When trigonal In₄Se₃S (P3m1, No. 156) (P3m1-ordered, unlike-pair fraction 0%) is calculated with LAK (remark: doubtful: it includes the strain energy of another functional's geometry), the formation enthalpy is -0.73 eV atom⁻¹. When double perovskite WMgSr₂O₆ (I4/m, No. 87) is calculated with r2SCAN, the cell volume per atom is 12.4 Å^3/atom. When trigonal Zn₃SSeTe (P3m1, No. 156) is calculated with PBEsol, the unit cell dimension a is 4.028 Å, the unit cell dimension c is 9.870 Å, the calculated density is 5.206 g/cm3, the mean distance to the closest neighbouring atom is 2.410 Å, the shortest Te–neighbor distance in the first coordination shell is 2.550 Å and the longest Te–X distance (X = first-shell neighbor) is 2.622 Å. When PtPdGeSi (Pmn21) is calculated with revPBE, the theoretical energy band gap is 0.00 eV. We ran PBE on orthorhombic TaLaN₂O (Fmmm, No. 69) ([010] axis strained uniaxially by +1%) and found that its theoretical energy band gap is 0.79 eV. Experiment gives unstrained TaLaN2O (perovskite) an optical gap of 2.0 eV (powder, from absorption onset wavelength, diffuse reflectance). We ran MS2 on orthorhombic TiOHCl (Pmm2, No. 25) and found that its net magnetization is 0.10 μB/atom. When TiN is calculated with rev-vdW-DF2, the cell volume per atom is 9.5 Å^3/atom. In the lab, it shows a volume of 9.51 Å³/atom (diffraction). We ran r2SCAN on simple cubic Bi and found that its D(E) averaged from about 0.2 eV below to about 0.2 eV above EF is 0.537 states/eV per atom. When rhombohedral AlB₄P₅ (R3m, No. 160) is calculated with PET-MAD-S 1.6 (machine-learned potential), the elastic tensor component C44 is 91.89 GPa. When orthorhombic AlYO₃ (Imma, No. 74) is calculated with PBEsol, the cell volume per atom is 10.1 Å^3/atom. As measured, AlYO3 (P63/mmc) has a volume of 12.34 Å³/atom (diffraction). We ran PBE on B2 CoAl (Pm-3m) (remark: doubtful) and found that its net magnetization is 0.00 μB/atom. When TiO2 (P42/nmc) is calculated with MACE-MPA-0+D3(BJ) (machine-learned potential) (remark: doubtful: the cell is unstable against strain in DFT), the elastic tensor component C11 is 185.5 GPa, the elastic tensor component C12 is 312.6 GPa, the elastic tensor component C13 is 31.40 GPa, the elastic tensor component C33 is 118.4 GPa and the elastic tensor component C44 is -265.7 GPa. When monoclinic Ga₈Se₅S₃ (Cm, No. 8) is calculated with r2SCAN+D3(BJ), the hole effective mass (harmonic mean over directions) is 0.388 m_0. When magnesite (MgCO3) (R-3c) is calculated with PBEsol, the lowest optical-branch frequency at the BZ center (negative for an imaginary mode) is 213.2 1/cm. When RuPb2 (P42/mnm) is calculated with LDA, the theoretical energy band gap is 0.00 eV. We ran HSEsol on ilmenite FeTiO₃ ([0001] axis strained uniaxially by +2%) and found that its net magnetization is 0.80 μB/atom. We ran HSE06@PBE on rhombohedral ZrCdN₂ (R3̄m, No. 166) and found that its theoretical energy band gap is 2.72 eV. We ran PBE+D3(BJ) on trigonal Pb₃Cd₃Se₂Te₄ (P3m1, No. 156) (remark: doubtful: it includes the strain energy of another functional's geometry) and found that its formation enthalpy is -0.32 eV atom⁻¹. When tetragonal ZrBaO₂I₂ (P4mm, No. 99) is calculated with SevenNet-0+D3(BJ) (machine-learned potential), the polycrystalline shear modulus in the Voigt-Reuss-Hill approximation is 19.48 GPa, the modulus of elasticity (Hill average) is 49.29 GPa, the elastic tensor component C11 is 115.0 GPa, the elastic tensor component C12 is 32.95 GPa, the elastic tensor component C13 is 15.36 GPa and the elastic tensor component C33 is 29.69 GPa. When WS2 (P63/mmc) (+4.5% biaxial strain in the (0001) plane) is calculated with PBE+D3(BJ), the unit cell dimension a is 3.296 Å, the unit cell dimension c is 11.96 Å, the calculated density is 7.318 g/cm3, the mean distance to the closest neighbouring atom is 2.440 Å, the shortest W–neighbor distance in the first coordination shell is 2.440 Å and the longest W–X distance (X = first-shell neighbor) is 2.440 Å. Experimentally, unstrained WS2 (C7, P63/mmc) has a density of 7.5 g/cm³. Experimentally, unstrained WS2 (hexagonal 2H, P63/mmc) has a = 3.153, c = 12.343 Å (powder, 300 K, X-ray PDF refinement). We ran PBE0 on hexagonal ScN (P6₃/mmc, No. 194) (NiAs-type starting geometry) and found that its theoretical energy band gap is 1.82 eV. In experiments on ScN (rock salt, Fm-3m), the band gap is 1.2 eV (ARPES). We ran PBE on β-B₂HfO₅ and found that its shortest O–neighbor distance in the first coordination shell is 1.429 Å and its longest O–X distance (X = first-shell neighbor) is 1.539 Å. When an isolated sheet of SbTaSe₄ is calculated with PBE+rVV10L, the D(E) averaged from about 0.2 eV below to about 0.2 eV above EF is 0.181 states/eV per atom. When tetragonal FeMnNb₂ (P4/mmm, No. 123) is calculated with LDA (remark: doubtful: it includes the strain energy of another functional's geometry), the formation enthalpy is -0.08 eV atom⁻¹.